Calculated properties

| Crystal | Space group | Case | Theory | Remark | Result | experiment |
|---|---|---|---|---|---|---|
| LiMn2F7 | C2/c | - | r2SCAN+U | - | calculated least direct gap 1.69 eV | - |
| Be2BC | P-3m1 | no spin | PBE | - | energy of formation 0.1 eV/atom | - |
| arsenic (As) | P-3m1 | - | r2SCAN+rVV10 | - | volume 25 Å³/atom | As (R-3m): volume = 21.33 Å³/atom (78 K, diffraction) |
| I-phase copper(I) tetrathiomolybdate | - | - | r2SCAN+rVV10 | - | calculated band gap 1.2 eV | - |
| Li2IrPb | F-43m | - | r2SCAN | - | energy of formation -0.2 eV/atom | - |
| β′-lithium nickel phosphate | - | element: Li | r2SCAN | - | mean binding energy of the Li 4.62 eV per atom; mean voltage for removing all the Li 4.62 V; swelling with the Li, against the emptied crystal 12.0 %; energy above rivals with all the Li removed 57 meV per atom; mean voltage of taking out all its Li 4.62 V | - |
| CaH(BH4) | Pmn2_1 | H vacancy (V_{H}) | r2SCAN, against HSE06's band edges | - | defect's donor level, below the conduction-band bottom 2.33 eV; defect's acceptor level, above the valence-band top 3.53 eV; defect's deepest level, from the nearer band edge 2.33 eV | - |
| sodium selenide (Na2Se) | Pnma | - | r2SCAN+rVV10 | - | energy of formation -1.2 eV/atom | Na2Se (Fm-3m): formation enthalpy = -1.18 eV/atom (298 K, thermochemical tables) |
| Hg2MnF6 | P42/mnm | - | r2SCAN+U | - | volume 15 Å³/atom | - |
| tricalcium tungstate (Ca3WO6) | R3 | - | r2SCAN | - | energy of formation -3.0 eV/atom | Ca3WO6 (P21/c): formation enthalpy = -2930 kJ/mol (298 K, thermochemical tables) |
| ZrMnP | Pnma | - | r2SCAN | the magnetic order is undecided | largest atomic moment 2.49 μB; magnetisation 0.55 T; size of the spin polarisation at Fermi level 29 %; lead of parallel spins over the best other order 3 meV per magnetic atom | net moment = 0.633 μB/atom (at 50 K, by magnetometry, on a single crystal) |
| NbNiPt | Ama2 | no spin | r2SCAN | - | density 13.09 g/cm³; cohesive energy 6.10 eV/atom; states at Fermi level 0.49 per eV per atom | - |